Calculated properties

InIrZrMg (F-43m, no. 216), (001) plane strained biaxially by +3%
functional: optB88-vdW
calculated VBM–CBM gap: 0.59 eV

hexagonal diamond Si (P63/mmc), -1.5% biaxial strain in the (0001) plane
functional: DFT-HSE06
calculated VBM–CBM gap: 1.00 eV
experiment: unstrained Si (4-layer polytype, P63/mmc): band gap 1.2 eV (optical transmission)

GaInP2 (P3m1, no. 156)
functional: DFT-HSE06
calculated VBM–CBM gap: 1.49 eV
experiment: GaInP2 (alloy, F-43m): band gap 1.9 eV (295 K)

ZnAuNb4C2 (P-6m2, no. 187), in the unit cell of Nb4AuAlC2
functional: DFT-HSE06
calculated VBM–CBM gap: 0.00 eV

Zr2HfS2Se4 (P3m1, no. 156), (0001) plane strained biaxially by +0.75%
functional: HSE06+D3(BJ)
calculated VBM–CBM gap: 0.91 eV

KLi2Ag2NBr2 (R-3m)
functional: M06-SX
calculated VBM–CBM gap: 1.70 eV

Zn5MgS4Se2 (P3m1, no. 156), (0001) plane strained biaxially by -1%
functional: DD-PBE0
calculated VBM–CBM gap: 2.97 eV

GeSbTe3 (P2_1/m, no. 11), 0.5 GPa
functional: MVS
calculated VBM–CBM gap: 0.00 eV

Ga2SeS (R3m, no. 160), +1% uniaxial deformation along [1-100], cell otherwise fixed
functional: DD-RSH-CAM+SOC
calculated VBM–CBM gap: 2.23 eV

SnMg2SiN4 (I-42m, no. 121)
functional: DD-RSH-CAM
calculated VBM–CBM gap: 3.33 eV

CdThNAs (R-3m, no. 166)
functional: revPBE0+SOC
calculated VBM–CBM gap: 1.58 eV

TiLa2CaO6 (R-3, no. 148)
functional: r2SCANh
calculated VBM–CBM gap: 4.67 eV

Ag2CaBaAs2 (P-3m1, no. 164)
functional: revPBE0+SOC
calculated VBM–CBM gap: 1.04 eV

WMnBaO6 (P312, no. 149), +2% strain applied along the [11-20] axis
functional: evGW@r2SCAN
calculated VBM–CBM gap: 4.53 eV

wurtzite zinc(II) sulfide
functional: DFT-HSE06
calculated VBM–CBM gap: 3.35 eV
experiment: band gap 3.91 eV (2H, 2 K, gap at Gamma)

CuRh2Ta (Pmmm, no. 47)
functional: OFR2
calculated VBM–CBM gap: 0.00 eV

Be4Hg2S3Se3 (P3m1, no. 156)
functional: PBEsol+D3
calculated VBM–CBM gap: 0.95 eV

silver monochloride (P6_3/mmc, no. 194)
functional: TPSS
calculated VBM–CBM gap: 1.02 eV
experiment: AgCl (Fm-3m): band gap 3.25 eV

lead sulphide (P4/nmm, no. 129)
functional: DFT-HSE06
calculated VBM–CBM gap: 1.13 eV
experiment: PbS (Fm-3m): band gap 0.41 eV (direct)

CGeSi4 (P3m1, no. 156)
functional: DFT-HSE06
calculated VBM–CBM gap: 0.00 eV

Mo2Ru3 (I4/mmm)
functional: DFT-HSE06
calculated VBM–CBM gap: 0.00 eV

RbGaGeBr6 (P312)
functional: TPSSh
calculated VBM–CBM gap: 2.75 eV

BeCdSSe (P-4m2, no. 115)
functional: evGW0@r2SCAN
calculated VBM–CBM gap: 3.12 eV

Zr2VB4 (Immm)
functional: DFT-HSE06
calculated VBM–CBM gap: 0.00 eV